Simulation summary

Experiment gives unstrained SnO2 (P42/mnm) a volume of 11.91 Å³/atom (diffraction). When rutile SnO2 (uniaxial strain ∥ [110]: +0.8%) is calculated with rigid-ion Morse (force field), the mean atomic volume is 12.0 Å3/atom.
When BaZn2As2 (P-3m1, #164) is calculated with DFT (PBEsol), the elastic constant C33 is 114.7 GPa, the elastic constant C44 is 20.11 GPa, the Hill-averaged Poisson ratio is 0.282, the polycrystalline P-wave velocity is 4.067 km s⁻¹, the speed of sound (shear waves, polycrystal) is 2.240 km s⁻¹ and the θD from the mean sound velocity is 259.9 K.
We ran HSEsol on KCuH3 (I4/mmm, #139) and found that its theoretical band gap is 1.47 eV.
We ran TPSS on TiAu4 (I4/m) (+1.5% uniaxial strain along [100]) and found that its DOS within ~0.2 eV of EF is 0.658 states/eV per atom.